First-principles data

formula  space group  system  theory  remark  result  experimental value
ordered W0.25Mo0.75S2  No. 44  -1.5% uniaxial strain along [100]  PET-OMat-S+D3(BJ) (machine-learned potential)  -  cell volume per atom 17.4 Å^3/atom  -
AuNiPdSn  No. 156  -  PET-MAD-S 1.6 (machine-learned potential)  -  cell volume per atom 18.2 Å^3/atom  -
alpha-BeCl2  No. 72  +2% biaxial strain in the (100) plane  r²SCAN+D3(BJ)  doubtful  a 5.107 Å  BeCl2 (Ibam): a = 5.285, b = 9.807, c = 5.227 Å (diffraction, on the paper's own axes)
TiTaRuAl  No. 99  -  r²SCAN  -  cell volume per atom 15.9 Å^3/atom  -
CuAl2O4  Fd-3m  -  HSE  -  maximum spin magnetic moment on a single atom 0.660 μ_B  -
CaMoO2S  No. 123  -  MACE-MPA-0 (machine-learned potential)  -  bulk modulus B0 97 GPa  -
B1 CaTe  -  -  GGA-PBE  without LO-TO splitting  highest Γ-point phonon frequency 150 1/cm  -
BaTeSe  No. 69  -0.5% biaxial strain in the (010) plane  HSE06@PBE  -  computed energy band gap 1.14 eV  -
TiNb  No. 25  -  GGA-PBE  -  density of states N(E) averaged over approximately EF ± 0.2 eV 1.372 states/eV per atom  -
K3Au3Sb2  R-3m  +0.75% uniaxial strain along [0001]  GGA-PBE  -  lowest zone-center optical phonon frequency (negative if imaginary) 27.76 1/cm  -
WMoPtSi3  No. 38  on the lattice of WMoGeSi3  PBEsol+SOC  -  density of states N(E) averaged over approximately EF ± 0.2 eV 0.713 states/eV per atom  -
RbLiTa2O6  Amm2  -3% biaxial strain in the (001) plane  GGA-PBE  doubtful  harmonic mean of the directional hole effective masses 1.647 mₑ  -
BN  No. 187  +1% uniaxial strain along [11-20]  rev-vdW-DF2  -  computed Eg^dir 4.376 eV  BN (hexagonal (layered), P63/mmc): smallest direct gap 6.42 eV (film, 300 K, photocurrent excitation spectroscopy)
ordered In0.6Ga0.2Sc0.2N  No. 160  -  PET-OMat-S (machine-learned potential)  -  elastic stiffness constant C44 46.60 GPa; VRH Poisson's ratio 0.311; polycrystalline longitudinal sound velocity 5.863 km s⁻¹; transverse elastic wave velocity in the polycrystal 3.069 km s⁻¹; θD from elastic constants 414.8 K  -
NbMoSe4  -  sheet, +0.75% biaxial strain in its plane  MACE-MPA-0 (machine-learned potential)  -  E_strain 1.072 meV atom⁻¹; mean in-plane 2D stress (positive = tensile) 0.686 N/m  -
ordered W0.125Mo0.875N  No. 187  +1.6% biaxial strain in the (0001) plane  GGA-PBE  -  a 2.905 Å; length of lattice vector c 22.63 Å; calculated density 9.714 g cm⁻³; ⟨dNN⟩ 2.173 Å; shortest W nearest-neighbour distance 2.150 Å; d_max from W to its first coordination shell 2.150 Å  -
GeSi7  I-42m  -  GGA-PBE  -  a 5.508 Å; length of lattice vector c 11.02 Å; calculated density 2.675 g cm⁻³; ⟨dNN⟩ 2.376 Å; shortest Ge nearest-neighbour distance 2.423 Å; d_max from Ge to its first coordination shell 2.423 Å  -
orthorhombic tridymite (SiO2)  No. 20  -  PBE0@PBE  -  computed energy band gap 8.03 eV  SiO2 (α-quartz, P3121): band gap 8.9 eV
orthorhombic perovskite BaTiO3  -  -2.4% biaxial strain in the (001) plane  GGA-PBEsol  -  cell volume per atom 12.4 Å^3/atom  unstrained BaTiO3 (Amm2): volume 12.87 Å³/atom (diffraction)
LaYSc2O6  No. 123  -  GGA-PBE  -  cell volume per atom 13.3 Å^3/atom  -
ordered Ge0.25Si0.75O2  No. 71  -3% uniaxial strain along [010]  HSE  -  computed Eg^dir 6.073 eV  -
LiCaCu4  Cmmm  -  GGA-PBE  -  cell volume per atom 16.2 Å^3/atom  -
wurtzite GaAs  -  +1.5% uniaxial strain along [0001], other dimensions held  GGA-PBEsol  -  ⟨dNN⟩ 2.469 Å; shortest As nearest-neighbour distance 2.469 Å; d_max from As to its first coordination shell 2.496 Å  -
AgCuCoSn  No. 216  at 10 GPa  SCAN  doubtful  magnetization M 0.40 Bohr magnetons per atom  -
zinc-blende Si0.5Ge0.5  No. 216  +1.5% biaxial strain in the (001) plane  GLLB-SC  doubtful: the result may have an error that comes from the set-up or the analysis  electron effective mass 0.29 mₑ  -
InGaAlN3  No. 8  -  HSE06@PBE  -  computed Eg^dir 2.223 eV  -
ZrTaNbN3  No. 38  -1.5% uniaxial strain along [100]  GGA-PBEsol  -  a 5.435 Å; b-axis lattice constant 3.023 Å; length of lattice vector c 15.72 Å; calculated density 10.47 g cm⁻³; ⟨dNN⟩ 2.182 Å; shortest Zr nearest-neighbour distance 2.233 Å  -
rock-salt SnSb  -  -  PBE+D3(BJ)  -  cell volume per atom 28.2 Å^3/atom  volume 28.79 Å³/atom (diffraction)
LiPdGa2  No. 225  -  LAK  -  cell volume per atom 15.0 Å^3/atom  volume 13.87 Å³/atom (diffraction)
TaPbSe2  P-6m2  -  SevenNet-l3i5 (machine-learned potential)  without LO-TO splitting  highest Γ-point phonon frequency 254 1/cm  -
CuHFCl  No. 160  -  DFT-LDA  doubtful  harmonic mean of the directional hole effective masses 0.797 mₑ  -
RbGaF4  I-4m2  -  DFT-LDA  -  bulk modulus B0 34 GPa  -